{"formula": "Ta3Nb3V2N8", "sg": "P3m1", "xc": "PBEsol", "unit-cell edge length a [Å]": 2.889, "c [Å]": 22.44}
{"formula": "CdSe", "sg": "Fm-3m", "experimental value": "CdSe (P63mc): volume = 28.05 Å³/atom (diffraction)", "xc": "PBEsol", "volume [A^3/atom]": 22.2}
{"formula": "WSeTe", "case": "antimony-for-tungsten substitution (SbW) in a sheet, 1 in 12", "xc": "PBEsol", "unit-cell edge length a [Å]": 3.447, "thickness excluding van der Waals radii [Å]": 3.551, "average distance from the dopant site to its 6 nearest neighbors [Å]": 2.823, "per-atom area change ΔA/A_0 [%]": 3.881}
{"formula": "Ti₄CoAlN₂ (11-20)", "sg": "P-6m2", "case": "4.4 Å film", "xc": "PBEsol", "electron work function [eV]": 3.71}
{"formula": "InGaAs₂", "sg": "P3m1", "xc": "PBEsol", "unit-cell edge length a [Å]": 4.147, "c [Å]": 6.851}
{"formula": "InGaSeTe", "sg": "Cm", "case": "2D form, 2 layers", "xc": "PBE+D3(BJ)", "cleavage energy [J/m2]": 0.31}
{"formula": "In2O3", "sg": "C2/m", "case": "(100) surface, 5.8 Å film", "experimental value": "In2O3 (Ia-3): electron affinity = 4.3 eV", "xc": "r2SCAN", "electron affinity χ [eV]": 5.25}
{"formula": "SnHgS2", "sg": "R3m", "case": "sheet, 1 layer", "xc": "LDA", "remark": "doubtful", "electron work function [eV]": 5.83}